cesium tellurite (P321) by G0W0 with the Bethe-Salpeter equation (from r2SCAN) (remark: estimated for the indirect exciton, with the direct one at 4.49 eV) → computed E_g^opt (G0W0+BSE) 4.28 eV
Li2SrSiSe4 (I-42m) by G0W0 with the Wannier-Mott model (from r2SCAN) (remark: with the binding by the Wannier-Mott model) → computed E_g^opt (G0W0+BSE) 3.60 eV, lowest direct excitonic transition energy from G₀W₀ and the Bethe–Salpeter equation 3.60 eV
ordered Mg0.8Zn0.2Se (R3m) by G0W0 with the Wannier-Mott model (from r2SCAN) (remark: with the binding by the Wannier-Mott model) → computed E_g^opt (G0W0+BSE) 3.51 eV, lowest direct excitonic transition energy from G₀W₀ and the Bethe–Salpeter equation 3.51 eV
zinc cyanamide (I-42d) by G0W0 with the Bethe-Salpeter equation (from r2SCAN) (remark: estimated for the indirect exciton, with the direct one at 5.28 eV) → computed E_g^opt (G0W0+BSE) 4.85 eV; vs expt.: band gap 4.32 eV (indirect gap)
SrAlSiN3 (P21) by G0W0 with the Bethe-Salpeter equation (from r2SCAN) → computed E_g^opt (G0W0+BSE) 4.88 eV, lowest direct excitonic transition energy from G₀W₀ and the Bethe–Salpeter equation 4.95 eV, computed electron–hole binding energy counted in the optical gap E_opt 0.46 eV
TlThF5 (P21/c) by G0W0 with the Bethe-Salpeter equation (from r2SCAN) → computed E_g^opt (G0W0+BSE) 6.44 eV, lowest direct excitonic transition energy from G₀W₀ and the Bethe–Salpeter equation 6.46 eV, computed electron–hole binding energy counted in the optical gap E_opt 1.29 eV
SiPN3 (P21) by G0W0 with the Bethe-Salpeter equation (from r2SCAN) (remark: estimated for the indirect exciton, with the direct one at 6.16 eV) → computed E_g^opt (G0W0+BSE) 6.05 eV
thallium(I) arsenate (P63) by G0W0 with the Bethe-Salpeter equation (from r2SCAN) (remark: estimated for the indirect exciton, with the direct one at 4.10 eV) → computed E_g^opt (G0W0+BSE) 3.89 eV
potassium zirconate (Pnma) by G0W0 with the Bethe-Salpeter equation (from r2SCAN) → computed E_g^opt (G0W0+BSE) 5.21 eV, lowest direct excitonic transition energy from G₀W₀ and the Bethe–Salpeter equation 5.22 eV, computed electron–hole binding energy counted in the optical gap E_opt 0.88 eV
Mg2ZnS3 (Cc) by G0W0 with the Bethe-Salpeter equation (from r2SCAN) → computed E_g^opt (G0W0+BSE) 4.63 eV, lowest direct excitonic transition energy from G₀W₀ and the Bethe–Salpeter equation 4.63 eV, computed electron–hole binding energy counted in the optical gap E_opt 0.20 eV
K3Ag9Sb4S12 (I-4) by G0W0 with the Bethe-Salpeter equation (from r2SCAN) (remark: estimated for the indirect exciton, with the direct one at 2.60 eV) → computed E_g^opt (G0W0+BSE) 2.51 eV
SrCaSn (Pnma) by G0W0 with the Wannier-Mott model (from r2SCAN) (remark: with the binding by the Wannier-Mott model) → computed E_g^opt (G0W0+BSE) 0.83 eV, lowest direct excitonic transition energy from G₀W₀ and the Bethe–Salpeter equation 0.83 eV